DFT results

## AlFe (Pm-3m)
r²SCAN results
remark: doubtful: it relaxed to a cell whose proportions differ from the given one's by over 8%
volume: 12.5 Å³/atom
measured: volume = 12.32 Å³/atom (diffraction)

## Ir7CoRu4 (C2, no. 5)
rev-vdW-DF2 results
density of states within about 0.4 eV of the Fermi level: 0.981 states/eV per atom

## PbGe3O8 (C2/m, no. 12)
PBEsol results
transverse speed of sound in a polycrystal: 3.681 km/s
elastic Debye temperature: 558.3 K

## zinc sulfide (ZnS) (P63mc, no. 186), at p = 2.5 GPa
PBEsol results
volume: 18.7 Å³/atom
measured: ZnS (10-layer polytype, P63mc) at ambient pressure: volume = 19.76 Å³/atom (diffraction)

## Pb2Sn2SSeTe2 (R3m, no. 160)
HSE06 results
computed smallest direct gap: 0.338 eV

## Cu3Pt5 (Cmmm, no. 65)
MACE-MPA-0 (machine-learned potential) results
shear modulus (Hill average): 68.39 GPa
Young's modulus (Hill average): 184.1 GPa
Poisson's ratio (Hill average): 0.346
longitudinal speed of sound in a polycrystal: 4.141 km/s
transverse speed of sound in a polycrystal: 2.011 km/s
elastic Debye temperature: 277.1 K

## Ir3MoNb4 (I4/mmm, no. 139)
PBEsol results
volume: 16.0 Å³/atom

## SnVSe3Te (Pm, no. 6)
HSE06+D3(BJ) results
magnetic moment: 0.24 μB/atom

## AgMg3Nb6 (Amm2, no. 38)
PET-OMat-S (machine-learned potential) results
remark: without LO-TO splitting
highest zone-center phonon: 279 cm-1

## calcium tellurite (CaTeO3) (P21/c, no. 14)
G0W0+BSE results
binding energy of the lowest direct exciton: 0.715 eV
energy of the lowest bright exciton: 4.444 eV
refractive index at 589 nm with excitons: 2.128

## α-arsenic, uniaxial strain ε = +2% along [1-100]
vdW-DF3-opt2 results
energy relative to the unstrained cell: 2.213 meV/atom
uniaxial stress, positive in tension: 1.672 GPa

## B2 GaCo (Pm-3m, no. 221)
r²SCAN-L results
mean Fermi velocity: 2.557 10⁵ m/s